BaCaSn (P-1) by GGA-PBEsol => calculated band gap Eg 0.00 eV
Ge2 Ni6 Si1 (P-6) by HSEsol (remark: doubtful: it relaxed to a cell whose proportions differ from the given one's by over 8%) => average volume per atom 11.1 Å³ per atom
ordered Si0.5Ge0.5O2 (Cc) by HSE (remark: doubtful: two programs disagree under PBEsol) => mean NN distance 1.636 Å, average bond length from Ge to its 4 closest atoms 1.730 Å, average bond length from Si to its 4 closest atoms 1.617 Å
AlPS4 (I222) by r²SCAN+D3(BJ) => average volume per atom 24.2 Å³ per atom; vs experiment: AlPS4 (P222): volume = 23.99 Å³/atom (diffraction)
NaAcSbH (P-6m2), +1% uniaxial strain along [0001] by rVV10 (remark: without LO-TO splitting) => ω_max(Γ) 784 cm⁻¹
NaKTe (F-43m) by HSE12s => calculated smallest valence-to-conduction band gap at the same k-point 2.795 eV
C1 Si6 Sn3 (Imm2) by rSCAN => D(E) averaged from about 0.2 eV below to about 0.2 eV above EF 0.120 states/eV per atom
ordered CuGaSe0.5S0.5Te (C2) by vdW-DF3-opt2 => average volume per atom 23.8 Å³ per atom